Relaxed structures from a DFT study of Pb on Zr's site in ZrSiO4 (I41/amd)

They can include metastable forms and reference structures, such as a clean host or a free molecule. Learned potentials proposed many of the starting structures, and made any amorphous part.

A periodic cell (O64PbSi16Zr15), relaxed in r2SCAN with forces of up to 0.18 eV/Å left:
96
Lattice="6.6226 -6.6226 5.988 6.6226 6.6226 5.988 -6.6226 -6.6226 5.988" pbc="T T T"
O -1.222 -1.657 2.673
O 1.223 -1.656 2.674
Si 0 -1.657 3.741
Zr 3.313 1.657 3.743
O 3.318 -2.874 4.165
O 3.318 -0.438 4.164
O 0 -2.878 4.81
O 0 -0.436 4.81
Zr 0.001 -4.967 5.245
Si 3.303 -1.656 5.235
O -4.529 -4.969 5.66
O -2.091 -4.964 5.666
O 2.092 -4.964 5.665
O 4.529 -4.968 5.66
O 2.09 1.651 5.665
O 4.531 1.656 5.66
O 2.081 -1.657 6.302
O 4.493 -1.656 6.347
Si -3.312 -4.967 6.736
Si 3.313 -4.966 6.736
Zr -0.001 -1.653 6.734
Pb 6.622 -1.658 6.735
Si 3.312 1.653 6.734
Zr 6.625 4.966 6.74
O 6.624 -3.787 7.125
O 6.623 0.475 7.125
O 0.001 -6.186 7.164
O 6.623 -6.198 7.169
O 0.001 -3.744 7.157
O 6.623 2.884 7.171
O -3.314 -6.188 7.806
O 3.314 -6.188 7.807
O -3.31 -3.751 7.813
O 3.31 -3.75 7.813
O 3.311 0.437 7.811
O 3.315 2.873 7.806
Zr -3.313 -8.281 8.223
Zr 3.313 -8.28 8.227
Si 0.001 -4.963 8.229
Si 6.623 -4.977 8.237
Zr 3.301 -1.655 8.242
Si 6.623 1.664 8.239
O -1.223 -8.278 8.64
O 1.223 -8.279 8.64
O -1.218 -1.657 8.658
O 1.218 -1.657 8.657
O 5.379 -1.656 8.711
O 7.866 -1.656 8.71
O -1.22 -4.956 9.299
O 1.222 -4.956 9.298
O 5.405 -4.962 9.307
O 7.841 -4.963 9.307
O 5.404 1.648 9.307
O 7.842 1.648 9.308
Si 0 -8.279 9.706
Zr 3.311 -4.966 9.732
Si 0.001 -1.656 9.729
Zr 3.309 1.653 9.73
Zr 9.937 1.653 9.727
Si 6.623 -1.657 9.755
O 3.306 -9.498 10.153
O 3.305 -7.06 10.153
O 3.299 -2.877 10.159
O 9.946 -2.877 10.159
O 3.3 -0.435 10.16
O 9.946 -0.436 10.16
O 0 -9.524 10.749
O 0.001 -7.035 10.75
O 0 -2.873 10.802
O 6.623 -2.88 10.82
O 0 -0.44 10.803
O 6.623 -0.434 10.821
Zr 0 -11.602 11.217
Si 3.321 -8.279 11.222
Zr 0.001 -4.955 11.216
Zr 6.621 -4.97 11.237
Si 3.307 -1.657 11.229
Si 9.939 -1.657 11.229
O 2.093 -4.967 11.648
O 4.531 -4.971 11.654
O 2.13 -8.281 12.334
O 4.542 -8.28 12.289
O 2.088 -1.656 12.301
O 4.53 -1.656 12.293
O 8.717 -1.657 12.295
O 11.158 -1.657 12.302
Si 3.31 -4.969 12.724
Zr 6.622 -1.658 12.723
O 6.624 -6.191 13.146
O 6.624 -3.749 13.155
O 3.311 -6.187 13.799
O 3.308 -3.748 13.795
Zr 3.323 -8.279 14.229
Si 6.623 -4.973 14.22
O 5.402 -4.98 15.288
O 7.844 -4.98 15.288

A periodic cell (O64PbSi16Zr15, charge +2), relaxed in r2SCAN with forces of up to 0.37 eV/Å left:
96
Lattice="6.6226 -6.6226 5.988 6.6226 6.6226 5.988 -6.6226 -6.6226 5.988" pbc="T T T"
O -1.192 -1.713 2.648
O 1.241 -1.674 2.71
Si -0.006 -1.682 3.75
Zr 3.306 1.645 3.761
O 3.331 -2.857 4.17
O 3.274 -0.43 4.172
O -0.063 -2.887 4.838
O -0.076 -0.468 4.831
Zr -0.011 -4.984 5.239
Si 3.245 -1.646 5.237
O 2.081 -4.897 5.65
O -4.541 -4.945 5.667
O -2.101 -4.945 5.67
O 4.529 -4.943 5.659
O 4.545 1.615 5.661
O 2.096 1.657 5.678
O 2.024 -1.672 6.303
O 4.43 -1.578 6.358
Si -3.322 -4.935 6.744
Si 3.303 -4.929 6.723
Zr -0.028 -1.672 6.719
Si 3.324 1.645 6.742
Zr 6.663 4.942 6.77
Pb 6.434 -1.776 6.89
O 6.661 -3.841 7.143
O 6.581 0.41 7.073
O 0.055 -6.196 7.163
O 6.62 -6.233 7.184
O -0.072 -3.747 7.182
O 6.635 2.833 7.16
O -3.297 -6.158 7.821
O 3.288 -6.163 7.765
O -3.368 -3.703 7.817
O 3.331 -3.711 7.807
O 3.278 0.435 7.831
O 3.364 2.87 7.804
Zr 3.374 -8.27 8.159
Si 0.009 -4.981 8.236
Si 6.606 1.598 8.222
Zr -3.293 -8.26 8.251
Si 6.636 -5.03 8.265
Zr 3.246 -1.63 8.281
O 1.284 -8.474 8.581
O 1.201 -1.674 8.649
O 7.862 -1.68 8.646
O -1.209 -1.66 8.664
O -1.153 -8.151 8.757
O 5.362 -1.682 8.781
O 7.846 -5.016 9.335
O 1.235 -4.91 9.299
O 5.414 -4.946 9.316
O 5.393 1.594 9.299
O 7.826 1.611 9.292
O -1.181 -5.071 9.353
Si 0.125 -8.435 9.677
Zr 3.332 -4.909 9.708
Si 0.013 -1.661 9.739
Zr 3.3 1.662 9.735
Zr 9.919 1.681 9.731
Si 6.655 -1.674 9.776
O 3.451 -7.006 10.012
O 3.258 -9.471 10.143
O 9.986 -2.873 10.18
O 3.302 -2.848 10.181
O 3.287 -0.421 10.186
O 9.962 -0.428 10.179
O 0.694 -7.145 10.717
O -0.083 -9.512 10.846
O 0.006 -2.875 10.815
O 6.683 -2.896 10.83
O 0.022 -0.46 10.815
O 6.673 -0.448 10.822
Si 3.275 -8.175 11.071
Zr -0.01 -11.657 11.228
Zr 0.03 -4.889 11.226
Si 9.971 -1.65 11.246
Zr 6.616 -4.987 11.252
Si 3.332 -1.637 11.263
O 2.101 -4.942 11.643
O 1.678 -7.772 11.699
O 4.529 -4.98 11.659
O 2.116 -1.652 12.34
O 8.745 -1.653 12.288
O 11.198 -1.651 12.295
O 4.561 -1.641 12.329
O 4.211 -8.25 12.359
Si 3.311 -4.964 12.733
Zr 6.656 -1.67 12.713
O 6.609 -6.217 13.156
O 6.571 -3.764 13.163
O 3.247 -6.199 13.8
O 3.336 -3.745 13.813
Si 6.603 -4.992 14.225
Zr 3.377 -8.256 14.355
O 5.389 -5.012 15.302
O 7.822 -4.953 15.302

A periodic cell (O64PbSi16Zr15, charge -2), relaxed in r2SCAN:
96
Lattice="6.6226 -6.6226 5.988 6.6226 6.6226 5.988 -6.6226 -6.6226 5.988" pbc="T T T"
O -1.235 -1.655 2.701
O 1.235 -1.655 2.701
Zr 3.317 1.656 3.749
Si 0 -1.657 3.75
O 3.289 -2.881 4.154
O 3.297 -0.44 4.158
O 0 -2.893 4.798
O 0 -0.425 4.802
Si 3.22 -1.662 5.229
Zr 0 -4.966 5.263
O -4.523 -4.975 5.659
O -2.091 -4.962 5.683
O 2.091 -4.962 5.682
O 4.522 -4.975 5.66
O 2.092 1.643 5.683
O 4.524 1.656 5.66
O 1.972 -1.656 6.255
O 4.323 -1.672 6.375
Si -3.317 -4.965 6.744
Si 3.317 -4.966 6.744
Pb 6.623 -1.656 6.746
Si 3.319 1.645 6.744
Zr 6.622 4.968 6.733
Zr 0.001 -1.659 6.757
O 6.622 -3.957 7.111
O 6.624 0.645 7.111
O 6.623 -6.308 7.235
O 0.001 -6.186 7.19
O 0 -3.753 7.158
O 6.623 2.999 7.241
O -3.321 -6.193 7.805
O 3.319 -6.193 7.805
O -3.307 -3.762 7.829
O 3.308 -3.762 7.829
O 3.31 0.439 7.826
O 3.322 2.872 7.806
Zr -3.317 -8.282 8.229
Zr 3.316 -8.283 8.226
Si 0 -4.957 8.246
Zr 3.326 -1.662 8.243
Si 6.623 -5.059 8.26
Si 6.623 1.746 8.259
O -1.232 -8.282 8.61
O 1.232 -8.282 8.61
O -1.224 -1.658 8.673
O 1.224 -1.658 8.673
O 5.293 -1.661 8.897
O 7.952 -1.662 8.897
O 5.401 -4.99 9.332
O 7.844 -4.99 9.332
O -1.238 -4.915 9.287
O 1.237 -4.914 9.287
O 5.403 1.668 9.333
O 7.843 1.669 9.333
Si 0 -8.282 9.68
Zr 3.305 -4.966 9.737
Si 0 -1.657 9.738
Zr 3.307 1.645 9.737
Zr 9.939 1.646 9.738
Si 6.623 -1.662 9.795
O 3.334 -9.503 10.142
O 3.326 -7.063 10.146
O 3.258 -2.898 10.188
O 9.988 -2.898 10.188
O 3.256 -0.421 10.189
O 9.989 -0.421 10.189
O -0.001 -9.612 10.578
O 0 -6.949 10.574
O 0 -2.88 10.805
O 0 -0.432 10.803
O 6.622 -2.893 10.865
O 6.623 -0.43 10.866
Zr 0 -11.575 11.232
Si 3.403 -8.284 11.217
Zr 0 -4.983 11.231
Zr 6.624 -4.976 11.247
Si 3.299 -1.66 11.229
Si 9.946 -1.66 11.229
O 2.1 -4.966 11.648
O 4.532 -4.979 11.671
O 4.651 -8.278 12.244
O 2.095 -1.661 12.318
O 4.526 -1.661 12.287
O 8.719 -1.661 12.287
O 11.151 -1.66 12.317
O 2.3 -8.295 12.364
Si 3.305 -4.978 12.732
Zr 6.623 -1.658 12.731
O 6.623 -6.187 13.148
O 6.623 -3.755 13.175
O 3.313 -6.184 13.815
O 3.302 -3.751 13.794
Zr 3.296 -8.286 14.23
Si 6.623 -4.982 14.235
O 5.384 -5.022 15.274
O 7.862 -5.022 15.274

A periodic cell (O64PbSi16Zr15, charge -1, atomic moments summing to 0.9 μB), relaxed in r2SCAN:
96
Lattice="6.6226 -6.6226 5.988 6.6226 6.6226 5.988 -6.6226 -6.6226 5.988" pbc="T T T"
O -1.226 -1.656 2.681
O 1.226 -1.656 2.68
Si 0 -1.656 3.742
Zr 3.315 1.658 3.741
O 3.299 -2.877 4.155
O 3.299 -0.436 4.156
O 0 -2.883 4.802
O 0 -0.43 4.804
Zr 0 -4.965 5.25
Si 3.255 -1.657 5.225
O -4.526 -4.972 5.655
O -2.09 -4.962 5.67
O 2.091 -4.962 5.67
O 4.526 -4.972 5.656
O 2.091 1.649 5.67
O 4.526 1.659 5.655
O 2.026 -1.657 6.281
O 4.397 -1.657 6.357
Si -3.315 -4.964 6.735
Si 3.315 -4.965 6.736
Zr 0 -1.658 6.74
Pb 6.623 -1.655 6.736
Si 3.315 1.651 6.736
Zr 6.622 4.966 6.731
O 6.623 -3.881 7.114
O 6.624 0.569 7.114
O 6.623 -6.254 7.191
O 0 -6.184 7.173
O 0 -3.748 7.155
O 6.624 2.942 7.191
O -3.317 -6.189 7.801
O 3.317 -6.189 7.801
O -3.307 -3.754 7.816
O 3.307 -3.753 7.816
O 3.307 0.44 7.816
O 3.317 2.875 7.802
Zr -3.314 -8.278 8.224
Zr 3.314 -8.279 8.221
Si 0 -4.96 8.235
Si 6.623 -5.024 8.246
Zr 3.309 -1.657 8.241
Si 6.623 1.712 8.245
O -1.228 -8.279 8.619
O 1.228 -8.28 8.62
O -1.219 -1.656 8.661
O 1.219 -1.656 8.661
O 5.331 -1.657 8.806
O 7.915 -1.656 8.806
O 5.402 -4.98 9.316
O 7.843 -4.981 9.316
O -1.229 -4.934 9.29
O 1.229 -4.934 9.291
O 5.404 1.667 9.316
O 7.843 1.667 9.316
Si 0 -8.279 9.688
Zr 3.307 -4.965 9.729
Si 0 -1.656 9.73
Zr 3.31 1.651 9.729
Zr 9.937 1.651 9.73
Si 6.623 -1.657 9.771
O 3.324 -9.499 10.143
O 3.324 -7.059 10.143
O 3.278 -2.886 10.17
O 9.968 -2.886 10.17
O 3.278 -0.427 10.17
O 9.969 -0.427 10.17
O 0 -9.571 10.654
O 0 -6.988 10.654
O 0 -2.876 10.799
O 6.622 -2.885 10.84
O 0 -0.437 10.799
O 6.623 -0.429 10.84
Zr 0 -11.593 11.22
Si 3.368 -8.279 11.214
Zr 0.001 -4.966 11.22
Zr 6.624 -4.97 11.236
Si 3.303 -1.657 11.225
Si 9.943 -1.657 11.225
O 2.098 -4.964 11.643
O 4.533 -4.973 11.658
O 2.226 -8.279 12.346
O 4.598 -8.279 12.269
O 2.092 -1.657 12.306
O 4.528 -1.657 12.287
O 8.718 -1.657 12.286
O 11.154 -1.656 12.305
Si 3.308 -4.971 12.724
Zr 6.624 -1.656 12.724
O 6.623 -6.188 13.142
O 6.623 -3.752 13.161
O 3.316 -6.183 13.804
O 3.306 -3.747 13.79
Zr 3.313 -8.28 14.229
Si 6.623 -4.976 14.223
O 5.393 -5.002 15.278
O 7.853 -5.002 15.278

A periodic cell (O168PbSi42Zr41), relaxed in r2SCAN with forces of up to 0.11 eV/Å left:
252
Lattice="-13.2452 0 5.988 -6.6226 -13.2452 0 3.3113 3.3113 14.9701" pbc="T T T"
O -4.486 -8.279 0.36
Si -3.313 -4.968 0.748
O -6.622 -10.417 1.139
O -6.623 -12.822 1.179
O -9.931 -12.809 1.82
O -3.306 -6.184 1.827
O -3.313 -3.747 1.82
Zr -3.311 -1.655 2.245
Si -6.622 -11.605 2.253
Si -6.623 -4.952 2.251
O -7.87 -8.279 2.728
O -5.375 -8.279 2.728
O -5.402 -1.651 2.67
O -1.219 -1.658 2.67
O -12.028 -11.589 3.32
O -7.842 -11.588 3.321
O -7.842 -4.969 3.321
O -5.404 -4.969 3.32
Zr -9.936 -11.59 3.743
Zr -9.937 -4.966 3.743
Zr -3.309 -4.966 3.742
Si -6.622 -1.654 3.742
Si -6.623 -8.279 3.769
O -9.947 -9.499 4.177
O -9.949 -7.057 4.177
O -3.296 -7.057 4.176
O -9.933 -2.877 4.166
O -3.311 -2.875 4.166
O -3.311 -0.435 4.166
O -13.247 -9.499 4.816
O -6.622 -9.5 4.839
O -13.247 -7.06 4.816
O -6.623 -7.057 4.838
O -6.623 -2.875 4.813
O -6.623 -0.435 4.816
O 0 -0.436 4.814
Zr -13.246 -11.589 5.241
Zr -6.622 -11.59 5.247
Si -9.936 -8.278 5.246
Zr -13.247 -4.972 5.24
Zr -6.623 -4.966 5.245
Si -9.933 -1.658 5.239
Si -3.311 -1.655 5.238
O -17.773 -11.595 5.658
O -15.337 -11.588 5.666
O -11.155 -11.59 5.665
O -8.715 -11.588 5.665
O -11.155 -4.966 5.666
O -8.716 -4.966 5.665
O -4.53 -4.966 5.663
O -2.09 -4.965 5.663
O -15.327 -8.278 6.308
O -11.154 -8.278 6.319
O -8.715 -8.278 6.317
O -4.527 -8.28 6.316
O -11.153 -1.659 6.311
O -8.714 -1.656 6.312
O -4.531 -1.655 6.31
O -2.091 -1.655 6.311
Si -16.558 -11.589 6.737
Si -9.934 -11.588 6.736
Zr -13.24 -8.279 6.739
Zr -6.621 -8.279 6.748
Si -9.935 -4.967 6.737
Si -3.311 -4.967 6.734
Zr -13.245 -1.664 6.737
Zr -6.623 -1.654 6.735
O -13.244 -10.37 7.163
O -6.622 -10.372 7.168
O -13.244 -6.189 7.163
O -6.625 -6.184 7.165
O -13.246 -3.751 7.162
O -6.626 -3.746 7.16
O -6.623 0.437 7.161
O 0.001 0.435 7.162
O -16.551 -10.373 7.815
O -9.933 -10.369 7.81
O -9.934 -6.186 7.811
O -3.311 -6.187 7.806
O -9.935 -3.747 7.81
O -3.312 -3.747 7.806
O -9.936 0.435 7.808
O -3.312 0.438 7.807
Si -13.244 -11.59 8.235
Zr -16.542 -8.279 8.248
Zr -9.931 -8.277 8.237
Zr -3.308 -8.281 8.234
Si -13.244 -4.97 8.235
Si -6.626 -4.964 8.233
Zr -9.934 -1.655 8.234
Zr -3.311 -1.653 8.23
Si 0.001 1.652 8.237
O -14.455 -8.279 8.66
O -12.02 -8.278 8.662
O -7.84 -8.278 8.662
O -5.401 -8.279 8.661
O -12.025 -1.659 8.658
O -7.842 -1.654 8.657
O -5.404 -1.654 8.656
O -1.219 -1.655 8.656
O -18.648 -11.589 9.31
O -14.463 -11.59 9.308
O -12.025 -11.589 9.306
O -14.463 -4.967 9.307
O -12.025 -4.968 9.307
O -7.844 -4.964 9.307
O -5.405 -4.964 9.301
O -1.219 1.652 9.308
O 1.221 1.653 9.308
Zr -16.553 -11.591 9.731
Zr -9.933 -11.587 9.729
Si -13.238 -8.279 9.734
Si -6.621 -8.279 9.733
Zr -9.934 -4.966 9.732
Zr -3.313 -4.967 9.719
Si -13.245 -1.657 9.73
Si -6.623 -1.653 9.729
Si 0 -1.655 9.729
O -3.312 -2.871 10.15
O -3.312 -0.432 10.148
O -16.542 -9.5 10.165
O -9.931 -9.496 10.156
O -9.931 -7.057 10.157
O -3.311 -7.062 10.152
O -9.933 -2.875 10.155
O -9.933 -0.436 10.155
O -13.241 -9.498 10.806
O -6.623 -9.5 10.804
O -13.241 -7.059 10.805
O -6.622 -7.059 10.804
O -13.245 -2.876 10.803
O -6.623 -2.873 10.802
O -6.624 -0.434 10.802
O 0.002 -0.436 10.802
Si -16.55 -8.279 11.234
Si -9.931 -8.276 11.229
Si -3.311 -8.284 11.222
Zr -13.244 -4.966 11.227
Zr -6.623 -4.966 11.222
Si -9.933 -1.655 11.228
Si -3.312 -1.65 11.22
Zr -6.621 1.656 11.228
Zr 0.001 1.654 11.228
O -4.534 -4.966 11.628
O -2.092 -4.967 11.628
O -17.774 -11.592 11.653
O -15.334 -11.592 11.653
O -11.154 -4.966 11.651
O -8.714 -4.965 11.654
O -4.53 1.66 11.652
O -2.091 1.66 11.651
O 2.093 1.652 11.652
O -15.332 -8.279 12.307
O -11.151 -8.277 12.301
O -8.712 -8.276 12.301
O -4.532 -8.294 12.291
O -11.153 -1.655 12.3
O -8.714 -1.655 12.3
O -4.533 -1.64 12.29
O -2.09 -1.64 12.29
Zr -13.241 -8.278 12.727
Zr -6.622 -8.281 12.726
Si -9.935 -4.965 12.724
Si -3.313 -4.967 12.698
Zr -13.245 -1.656 12.723
Zr -6.623 -1.652 12.723
Zr 0 -1.654 12.724
Si -9.932 1.653 12.724
Si -3.31 1.665 12.723
O -6.623 -10.371 13.149
O -13.242 -6.186 13.147
O -6.621 -6.186 13.147
O -13.243 -3.747 13.146
O -6.621 -3.746 13.146
O -6.622 0.438 13.148
O 0.001 0.436 13.148
O -13.243 -10.37 13.15
O -3.312 -6.215 13.738
O -3.312 -3.719 13.738
O -16.555 -10.373 13.796
O -9.932 -10.363 13.797
O -9.936 -6.184 13.797
O -9.937 -3.746 13.797
O -9.932 0.435 13.798
O -3.311 0.447 13.797
Zr -9.932 -8.273 14.222
Zr -3.311 -8.294 14.209
Si -13.244 -4.966 14.217
Si -6.638 -4.966 14.215
Zr -9.934 -1.657 14.222
Zr -3.311 -1.639 14.207
Si -6.621 1.656 14.222
Si 0.001 1.655 14.222
O -14.462 -8.279 14.648
O -12.024 -8.277 14.647
O -7.842 -8.274 14.648
O -5.406 -8.283 14.641
O -12.026 -1.655 14.645
O -7.843 -1.658 14.647
O -5.406 -1.65 14.64
O -1.217 -1.65 14.64
O -14.465 -4.966 15.286
O -12.028 -4.967 15.293
O -7.855 -4.966 15.289
O -5.45 -4.966 15.329
O -7.841 1.654 15.294
O -5.402 1.657 15.294
O -1.219 1.658 15.294
O 1.22 1.653 15.294
Si -13.243 -8.28 15.72
Si -6.621 -8.276 15.72
Zr -9.941 -4.966 15.719
Pb -3.312 -4.966 15.718
Si -6.622 -1.657 15.718
Zr -9.933 1.653 15.717
Zr -3.31 1.664 15.719
O -16.554 -9.502 16.137
O -9.934 -9.494 16.144
O -9.936 -7.056 16.145
O -9.936 -2.876 16.143
O -3.311 -2.828 16.107
O -9.934 -0.438 16.144
O -3.311 -0.423 16.148
O -13.241 -9.5 16.791
O -13.244 -7.06 16.791
O -6.628 -7.061 16.798
O -13.246 -2.875 16.789
O -6.627 -2.873 16.797
O -6.621 -0.436 16.79
Si -9.935 -8.275 17.217
Zr -13.249 -4.967 17.209
Zr -6.638 -4.967 17.229
Si -9.935 -1.657 17.216
Zr -6.621 1.654 17.215
O -11.16 -4.967 17.642
O -8.724 -4.967 17.64
O -8.713 1.65 17.64
O -4.53 1.658 17.64
O -15.334 -8.295 18.28
O -11.154 -8.277 18.29
O -11.155 -1.658 18.288
O -8.716 -1.657 18.29
Zr -13.245 -8.282 18.713
Si -9.941 -4.968 18.715
Si -9.933 1.646 18.711
O -13.25 -6.187 19.135
O -13.25 -3.748 19.134
O -6.622 2.872 19.136
O -9.934 0.429 19.785
O -9.933 2.864 19.785
Si -13.232 -4.967 20.204
O -12.025 -1.659 20.635

A periodic cell (O168PbSi42Zr41, charge -2), relaxed in r2SCAN:
252
Lattice="-13.2452 0 5.988 -6.6226 -13.2452 0 3.3113 3.3113 14.9701" pbc="T T T"
O -4.294 -8.283 0.384
Si -3.312 -4.967 0.749
O -6.622 -10.606 1.116
O -6.621 -12.978 1.25
O -9.918 -12.815 1.815
O -3.294 -6.171 1.84
O -3.325 -3.742 1.817
Zr -3.312 -1.655 2.246
Si -6.621 -11.715 2.259
Si -6.626 -4.841 2.258
O -1.231 -1.717 2.687
O -5.392 -1.591 2.688
O -7.946 -8.279 2.905
O -5.284 -8.281 2.905
O -12.026 -11.601 3.315
O -7.837 -11.634 3.341
O -7.843 -4.92 3.339
O -5.409 -4.923 3.338
Zr -9.931 -11.585 3.744
Zr -9.936 -4.971 3.744
Zr -3.319 -4.972 3.746
Si -6.62 -1.626 3.746
Si -6.615 -8.28 3.803
O -9.985 -9.517 4.202
O -9.986 -7.039 4.204
O -3.242 -7.04 4.205
O -9.932 -2.875 4.162
O -3.321 -2.877 4.172
O -3.3 -0.435 4.171
O -13.181 -9.505 4.799
O -13.181 -7.051 4.8
O -6.621 -2.853 4.812
O -0.005 -0.458 4.814
O -6.624 -0.42 4.833
O -6.613 -9.511 4.88
O -6.615 -7.048 4.878
Zr -13.241 -11.578 5.243
Zr -6.621 -11.591 5.247
Si -9.924 -8.279 5.243
Zr -13.245 -4.984 5.236
Zr -6.628 -4.966 5.245
Si -9.934 -1.661 5.239
Si -3.313 -1.656 5.239
O -17.757 -11.608 5.648
O -15.326 -11.581 5.674
O -11.154 -11.607 5.671
O -8.712 -11.587 5.673
O -8.719 -4.963 5.672
O -4.537 -4.966 5.671
O -11.159 -4.947 5.671
O -2.093 -4.95 5.675
O -15.168 -8.28 6.233
O -11.125 -8.282 6.341
O -8.702 -8.28 6.315
O -4.514 -8.281 6.319
O -11.15 -1.682 6.313
O -8.714 -1.658 6.311
O -4.532 -1.65 6.313
O -2.094 -1.66 6.314
Si -16.554 -11.592 6.738
Si -9.933 -11.59 6.738
Zr -13.196 -8.286 6.746
Zr -6.612 -8.279 6.746
Si -9.939 -4.966 6.74
Si -3.317 -4.965 6.738
Zr -13.248 -1.704 6.728
Zr -6.626 -1.651 6.733
O -13.222 -10.378 7.167
O -6.621 -10.376 7.184
O -13.228 -6.203 7.168
O -6.636 -6.184 7.179
O -13.252 -3.776 7.157
O -6.639 -3.741 7.156
O -6.625 0.431 7.171
O 0.001 0.429 7.161
O -16.535 -10.391 7.831
O -9.932 -10.374 7.814
O -9.939 -6.186 7.811
O -3.315 -6.186 7.807
O -9.933 -3.75 7.817
O -3.323 -3.743 7.807
O -9.94 0.424 7.802
O -3.31 0.435 7.807
Si -13.241 -11.595 8.239
Zr -16.564 -8.28 8.239
Zr -9.921 -8.278 8.235
Zr -3.305 -8.282 8.235
Si -13.248 -4.986 8.236
Si -6.638 -4.958 8.232
Zr -9.942 -1.659 8.233
Zr -3.315 -1.654 8.235
Si 0.002 1.644 8.239
O -14.449 -8.288 8.654
O -12.005 -8.287 8.686
O -7.839 -8.279 8.66
O -5.399 -8.286 8.661
O -12.018 -1.718 8.678
O -7.849 -1.658 8.655
O -5.409 -1.65 8.655
O -1.222 -1.652 8.656
O -18.647 -11.638 9.327
O -14.459 -11.597 9.311
O -12.021 -11.592 9.309
O -14.464 -4.968 9.31
O -12.029 -4.975 9.305
O -7.853 -4.957 9.31
O -5.414 -4.953 9.289
O -1.219 1.638 9.309
O 1.222 1.645 9.309
Zr -16.556 -11.585 9.734
Si -13.245 -8.286 9.734
Si -6.62 -8.283 9.731
Zr -9.941 -4.967 9.733
Zr -3.323 -4.967 9.723
Si -13.249 -1.683 9.733
Si -6.629 -1.652 9.726
Si -0.001 -1.653 9.726
Zr -3.308 1.656 9.731
O -3.313 -7.07 10.15
O -3.315 -2.862 10.149
O -3.315 -0.427 10.133
O -16.487 -9.519 10.196
O -9.92 -9.5 10.158
O -9.926 -7.058 10.156
O -9.928 -2.877 10.163
O -9.928 -0.439 10.15
O -13.245 -9.504 10.808
O -6.639 -9.507 10.795
O -13.248 -7.066 10.805
O -6.622 -7.061 10.794
O -13.247 -2.891 10.818
O -6.629 -2.87 10.796
O -6.64 -0.43 10.794
O 0.017 -0.433 10.795
Si -16.535 -8.279 11.236
Si -9.929 -8.278 11.227
Si -3.31 -8.295 11.22
Zr -13.257 -4.975 11.226
Zr -6.628 -4.965 11.219
Si -9.933 -1.652 11.228
Si -3.314 -1.638 11.22
Zr -6.623 1.652 11.23
Zr 0.002 1.653 11.23
O -11.172 -4.968 11.634
O -4.548 -4.966 11.589
O -2.088 -4.966 11.588
O -2.093 1.654 11.649
O -17.773 -11.599 11.659
O -15.331 -11.612 11.66
O -8.738 -4.964 11.655
O -4.531 1.658 11.65
O 2.095 1.658 11.65
O -15.324 -8.279 12.324
O -11.155 -8.282 12.289
O -8.713 -8.272 12.301
O -4.55 -8.347 12.261
O -11.158 -1.643 12.293
O -8.718 -1.649 12.303
O -4.553 -1.587 12.262
O -2.075 -1.589 12.262
Zr -13.242 -8.282 12.727
Zr -6.615 -8.278 12.721
Si -9.966 -4.963 12.72
Si -3.318 -4.966 12.666
Zr -13.247 -1.66 12.721
Zr -6.619 -1.656 12.721
Zr -0.007 -1.658 12.723
Si -9.93 1.648 12.726
Si -3.311 1.659 12.724
O -13.246 -10.37 13.149
O -6.632 -10.374 13.145
O -13.246 -6.189 13.146
O -6.668 -6.184 13.124
O -13.243 -3.748 13.149
O -6.667 -3.747 13.123
O -6.63 0.44 13.148
O 0.009 0.439 13.144
O -3.316 -6.299 13.563
O -3.316 -3.633 13.561
O -16.55 -10.376 13.793
O -9.935 -10.348 13.777
O -10 -6.191 13.777
O -10.001 -3.733 13.775
O -9.935 0.432 13.801
O -3.312 0.452 13.802
Zr -9.933 -8.259 14.218
Zr -3.311 -8.269 14.216
Si -13.261 -4.969 14.216
Si -6.746 -4.965 14.203
Zr -9.938 -1.66 14.222
Zr -3.313 -1.664 14.216
Si -6.624 1.657 14.222
Si 0 1.655 14.22
O -12.026 -8.279 14.64
O -5.421 -8.297 14.625
O -12.03 -1.652 14.639
O -5.424 -1.635 14.625
O -1.203 -1.635 14.627
O -14.46 -8.284 14.65
O -7.851 -8.267 14.653
O -7.854 -1.661 14.654
O -8.011 -4.961 15.205
O -14.484 -4.968 15.27
O -12.055 -4.967 15.301
O -5.636 -4.967 15.345
O 1.217 1.635 15.29
O -7.844 1.654 15.292
O -5.406 1.674 15.291
O -1.218 1.675 15.29
Si -13.24 -8.281 15.719
Si -6.622 -8.278 15.718
Zr -9.978 -4.959 15.727
Pb -3.307 -4.966 15.719
Si -6.625 -1.652 15.717
Zr -9.931 1.656 15.718
Zr -3.309 1.706 15.71
O -16.553 -9.507 16.121
O -9.939 -9.468 16.136
O -9.953 -7.046 16.147
O -9.956 -2.864 16.141
O -3.315 -2.638 16.085
O -9.94 -0.43 16.145
O -3.313 -0.266 16.22
O -13.226 -9.501 16.787
O -13.242 -7.059 16.784
O -6.639 -7.075 16.808
O -13.249 -2.873 16.782
O -6.639 -2.855 16.808
O -6.615 -0.424 16.781
Si -9.937 -8.261 17.22
Zr -13.257 -4.968 17.213
Zr -6.602 -4.966 17.215
Si -9.94 -1.649 17.216
Zr -6.615 1.659 17.218
O -8.708 -4.962 17.616
O -8.711 1.655 17.638
O -11.149 -4.961 17.66
O -4.537 1.719 17.658
O -15.318 -8.342 18.252
O -11.153 -8.272 18.295
O -11.156 -1.658 18.29
O -8.716 -1.64 18.282
Zr -13.251 -8.278 18.712
Si -9.903 -4.966 18.708
Si -9.93 1.655 18.712
O -13.207 -6.186 19.117
O -13.21 -3.748 19.119
O -6.623 2.873 19.142
O -9.934 0.418 19.767
O -9.931 2.862 19.791
Si -13.121 -4.968 20.197
O -12.018 -1.667 20.642
